DFT results

crystal	symmetry	system	experimental value	functional	remark	result
RuCuBi2O6 (ruthenium copper bismuth oxide)	R3	under 2 GPa	-	DFT (PBEsol)	not the ground state; doubtful	lattice constant c 13.34 Å
Li2CdI4 (lithium cadmium iodide)	P-42m	-	-	PET-OMat-S (machine-learned potential)	-	shear modulus (Hill average) 4.87 GPa; Young's modulus (Hill average) 12.65 GPa; elastic constant C11 14.27 GPa; elastic constant C12 7.24 GPa; elastic constant C13 9.19 GPa; elastic constant C33 15.18 GPa
La2C2N4ClF	Pm	-	-	HSE06 hybrid DFT	-	calculated band gap 4.55 eV
NaNbO2 (sodium niobium oxide)	R3m	-	-	PBEsol+DMFT	-	calculated band gap 1.85 eV
Hf2ZrRh6Ga3 intermetallic	Immm	-	-	HSE06 hybrid DFT	-	formation energy -1.15 eV per atom
moganite (SiO2)	-	+1.5% (100) biaxial strain	unstrained SiO2 (amorphous, fused quartz fiber): density 2.2 g/cm³	r2SCAN meta-GGA	-	lattice constant a 13.84 Å; lattice constant b 4.940 Å; lattice constant c 8.844 Å; density 2.555 g/cm³; mean distance to the nearest neighbour 1.612 Å; shortest distance from O to its first shell of neighbours 1.611 Å
CaMgSe2 (calcium magnesium selenide)	R-3m	-	-	PET-MAD-S 1.6 (machine-learned potential)	-	formation energy -1.89 eV per atom
Na2Ge2O5	C2/m	-	-	PBE0	-	calculated smallest direct gap 4.689 eV
RbNaPH	P3m1	-	-	DFT (PBEsol)	-	elastic constant C13 6.08 GPa; elastic constant C33 23.70 GPa; elastic constant C44 7.07 GPa; Poisson's ratio (Hill average) 0.252; longitudinal speed of sound in a polycrystal 3.583 km/s; transverse speed of sound in a polycrystal 2.063 km/s
ordered CaZnSi0.5Ge0.5	P-6m2	-	-	PET-OMAD-S (machine-learned potential)	-	lowest optical phonon at the zone centre (negative if imaginary) 58.93 cm⁻¹
ordered In0.75Al0.25As	Pmm2	-	-	r2SCAN meta-GGA	without LO-TO splitting	highest zone-center phonon 344 cm⁻¹
delafossite CuAlO2	R-3m	+3% (10-10) biaxial strain	unstrained CuAlO2 (R-3m): electronic permittivity 5.1 (single crystal, in the basal plane, fit to refractive-index dispersion from interference fringes)	DFT (PBEsol)	-	lowest optical phonon at the zone centre (negative if imaginary) 153.9 cm⁻¹; mean electronic relative permittivity 5.681; long-wavelength refractive index (mean over directions) 2.383